First-principles data

Q: What does r2SCAN give for a Cd dopant on an Ag site (CdAg) (site 2 of 5) in Pd4Ag5Sn3 in P3m1 (1 in every 20 substituted) (remark: doubtful)?
A: The substitution energy is -0.08 eV.

Q: What does HSE06 give for Zn substituting for Cd in CsCdBr3 in P63/mmc (1 in 12)?
A: The calculated widest gap near the Fermi level is 4.183 eV and the calculated gap between filled and empty levels is 4.183 eV.
Experiment gives undoped CsCdBr3 (P63/mmc) an optical gap of 4.1 eV (experimental value quoted from earlier work).

Q: What does rVV10 give for a sheet of Zr2Sn3Se10 in C2/m (2 layers)?
A: The ionization energy is 6.00 eV.

Task: estimate the LDA result for Mg3Zn2Sn in P4/mmm (remark: doubtful: it includes the strain energy of another functional's geometry).
Answer: formation energy -0.03 eV/atom

Task: estimate the rVV10 result for a free-standing 2D crystal of Co2Te2ClBr in Pmm2 (1-layer).
Answer: formation energy -0.29 eV/atom

Task: estimate the MACE-MPA-0 (machine-learned potential) result for the (001) surface of Pb2O3 in P21/c (3.6 Å film).
Answer: surface energy 0.55 J/m2

Q: What does PET-MAD-S 1.6 (machine-learned potential) give for Zr4SiC2 in Cmcm?
A: The volume is 16.2 Å³/atom.

Q: What does HSE06 give for a (10-10) film of GdPt2In (about 8 Å thick, with La for the outermost Gd)?
A: The work function is 3.47 eV.

Task: estimate the optB88-vdW result for P substituting for Te (site 2 of 7) in Ti2Mo2SeTe7 in P3m1 (1 in 21).
Answer: density of states within about 0.4 eV of the Fermi level 0.386 states/eV per atom

Q: What does PBEsol give for the (001) surface plane of YZr5In6 in Immm (6.7 Å thin film)?
A: The surface energy is 1.50 J/m2.

Q: What does HSE06 give for the (110) surface plane of InGaAlP3 in Cmc21 (7.7 Å thin film)?
A: The surface energy is 0.72 J/m2.

Q: What does HSE12 give for a free-standing 2D crystal of Hf3Ti2S5Se5 in Cm (2 ML)?
A: The ionization energy is 6.23 eV.

Q: What does r²SCAN+rVV10 give for the (100) surface plane of MgY2Ga2 in P4/mbm (14.6 Å thin film)?
A: The density of states within about 0.2 eV of the Fermi level is 0.722 states/eV per atom.

Q: What does HSE06 give for a C dopant on an O site (CO) in BaLaO in P4/nmm (1 in every 8 substituted)?
A: The substitution energy is 5.71 eV.

Q: What does r2SCAN give for the (100) surface plane of RbNa2Bi in Pmmn (10.9 Å thin film)?
A: The surface energy is 0.34 J/m2.

Task: estimate the N12-SX result for SnHfSe3 in P21/m.
Answer: calculated band gap 0.38 eV

Task: estimate the r2SCAN result for Ir5RhCo8 in C2.
Answer: net magnetic moment 1.23 μB/atom

Q: What does LAK give for the (0001) surface plane of SrAg2S2 in P-3m1 (13.8 Å thin film)?
A: The electron affinity is 3.23 eV.

Q: What does r2SCAN give for Mg2Rh3In in P4/mmm?
A: The density of states within about 0.2 eV of the Fermi level is 0.398 states/eV per atom.

Q: What does r2SCAN give for Ga substituting for Sn in Ag2HgSnSe2Te2 in Fmm2 (1 in 4)?
A: The density of states within about 0.4 eV of the Fermi level is 0.230 states/eV per atom.

Q: What does r2SCAN give for the (311) surface of L12 Pt3In in Pm-3m (6.0 Å film)?
A: The mean distance to the nearest neighbour is 2.703 Å, the distance between the film's outermost nuclei is 4.912 Å and the shortest distance between two atoms is 2.658 Å.

Q: What does HSE06 give for the (11-20) surface plane of CsInBiH in P3m1 (7.1 Å thin film)?
A: The electron affinity is 2.36 eV.

Q: What does HSE06 give for neutral Pd on the Te site (PdTe) in Pd2AuTe6 in P-31m (27 atoms per supercell) (remark: doubtful: the cells may differ in a second way, such as a distortion that only some of them made, so their differences needn't come from the stated change)?
A: The density of states within about 0.4 eV of the Fermi level is 0.378 states/eV per atom.

Task: estimate the r²SCAN+D3(BJ) result for Hf2Ti4In3 in C2/m.
Answer: formation energy -0.20 eV/atom

Q: What does MACE-MPA-0 (machine-learned potential) give for Ti2MoWCo6Pt6 in I-42m?
A: The transverse speed of sound in a polycrystal is 2.674 km/s and the elastic Debye temperature is 370.1 K.

Q: What does LDA give for a Ge dopant on a Sb site (GeSb) in Cs2LiSb in Cmcm (1 in every 8 substituted)?
A: The net spin moment of the cell is 1 μB and the largest spin moment on one atom is 0.608 μB.

Task: estimate the r²SCAN-L result for a neutral S interstitial in Hf3ZrS5Te3 in P3m1 (48-atom cell).
Answer: density of states within about 0.4 eV of the Fermi level 0.196 states/eV per atom

Q: What does PET-OMAD-S (machine-learned potential) give for the (010) surface plane of Ga2AlAsSe3 in Cm (7.7 Å thin film) (remark: doubtful: the cells may differ in a second way, such as a distortion that only some of them made, so their differences needn't come from the stated change)?
A: The surface energy is 0.39 J/m2.

Task: estimate the r²SCAN+D3(BJ) result for a neutral native Se interstitial (Se_i) in Hf4TiS4Se6 in P3m1 (45 atoms per supercell).
Answer: largest shift of a host atom 1.110 Å

Task: estimate the r²SCAN+D3(BJ) result for a free-standing 2D crystal of BiSb3SeTe5 in Cm (1-layer) (remark: doubtful).
Answer: hole mass (harmonic mean over directions) 0.255 m_e

Task: estimate the AM05 result for TiAu2Sn in P4/mmm.
Answer: density of states within about 0.4 eV of the Fermi level 0.694 states/eV per atom

Task: estimate the MACE-MPA-0 (machine-learned potential) result for a Cl dopant on a S site (ClS) (next to 1 In, 1 Mg and 2 Sc) in MgScInS4 in Imma (1 in every 16 substituted).
Answer: substitution energy -0.71 eV